{"formula": "Tb5HgSe4", "sg": "I4/m", "xc": "r2SCAN+rVV10", "volume [Å³/atom]": 24.7}
{"formula": "trigonal RbK3Te2O6", "sg": "#147", "xc": "r2SCAN+rVV10", "volume [Å³/atom]": 20.0}
{"formula": "monoclinic MoVSi4", "sg": "#3", "xc": "r2SCAN", "volume [Å³/atom]": 12.9}
{"formula": "NaCuZrSe3", "sg": "Pnma", "xc": "r2SCAN", "volume [Å³/atom]": 22.5}
{"formula": "monoclinic Al3Au2Ca", "sg": "#12", "xc": "r2SCAN", "volume [Å³/atom]": 19.4}
{"formula": "tetragonal MgCa2Si2O7", "sg": "#113", "xc": "r2SCAN", "volume [Å³/atom]": 12.7, "experiment": "volume = 12.81 Å³/atom (297 K, diffraction)"}
{"formula": "Hf3GaC2", "sg": "P63/mmc", "xc": "PBEsol", "volume [Å³/atom]": 14.7}
{"formula": "Hg12Cd11BeO24", "sg": "C2/m", "xc": "r2SCANh", "volume [Å³/atom]": 15.2}
{"formula": "orthorhombic TaLaON2", "sg": "#69", "xc": "r2SCAN+rVV10", "volume [Å³/atom]": 13.0}
{"formula": "orthorhombic Hf3CBi", "sg": "#63", "xc": "r2SCAN", "volume [Å³/atom]": 18.8}
{"formula": "orthorhombic Ni4Fe", "sg": "#65", "xc": "r2SCAN", "volume [Å³/atom]": 10.8}
{"formula": "AgCd2InS4", "sg": "Pmn21", "xc": "HSE06+D3", "volume [Å³/atom]": 24.1}
{"formula": "tetragonal CdLi8", "sg": "#139", "xc": "r2SCAN", "volume [Å³/atom]": 19.7}
{"formula": "HoRh3B2", "sg": "P6/mmm", "xc": "r2SCAN", "volume [Å³/atom]": 13.0}
{"formula": "CaMg9Au2", "sg": "I41/amd", "xc": "r2SCAN", "volume [Å³/atom]": 22.2}
{"formula": "monoclinic NiV23Sc4Ge24", "sg": "#5", "xc": "PBEsol", "volume [Å³/atom]": 14.6}
{"formula": "orthorhombic Tl5Ca3", "sg": "#63", "xc": "r2SCAN+rVV10", "volume [Å³/atom]": 27.9}
{"formula": "trigonal PbAs2O6", "sg": "#162", "xc": "r2SCAN+rVV10", "volume [Å³/atom]": 12.6}
{"formula": "Ba3GaN3", "sg": "P63/m", "xc": "r2SCANh", "volume [Å³/atom]": 22.8}
{"formula": "hexagonal NiHf6Sb2", "sg": "#189", "xc": "r2SCAN", "volume [Å³/atom]": 20.5}
{"formula": "triclinic Mg2B2O5", "xc": "r2SCAN", "volume [Å³/atom]": 9.4, "experiment": "volume = 9.52 Å³/atom (296 K, diffraction)"}
{"formula": "tetragonal Pd6CrTe2", "sg": "#107", "xc": "r2SCAN", "volume [Å³/atom]": 18.4}
{"formula": "ZnTiN2", "sg": "Pna21", "xc": "r2SCAN+rVV10", "volume [Å³/atom]": 11.9}
{"formula": "tetragonal BiInSr", "sg": "#129", "xc": "r2SCAN+rVV10", "volume [Å³/atom]": 36.0}
{"formula": "K2ZnGeH(SH)S3", "sg": "P-1", "xc": "r2SCAN", "volume [Å³/atom]": 22.3}
{"formula": "orthorhombic CaZrO3", "sg": "Pnma", "xc": "r2SCAN+rVV10", "volume [Å³/atom]": 12.8, "experiment": "volume = 12.87 Å³/atom (diffraction)"}
{"formula": "monoclinic Sn11AuO24", "sg": "#10", "xc": "r2SCAN", "volume [Å³/atom]": 12.1}
{"formula": "triclinic Ti4GeSi7", "sg": "#2", "xc": "r2SCAN+rVV10", "volume [Å³/atom]": 14.3}
{"formula": "monoclinic Al8Fe3", "sg": "#15", "xc": "r2SCAN", "volume [Å³/atom]": 13.5}
{"formula": "triclinic V2TiO4", "sg": "#2", "xc": "r2SCAN+U+rVV10", "volume [Å³/atom]": 10.6}
{"formula": "orthorhombic CdNiZr", "sg": "#63", "xc": "r2SCAN", "volume [Å³/atom]": 17.9}
{"formula": "Ni2TiSi", "sg": "Fm-3m", "xc": "r2SCAN", "volume [Å³/atom]": 11.8}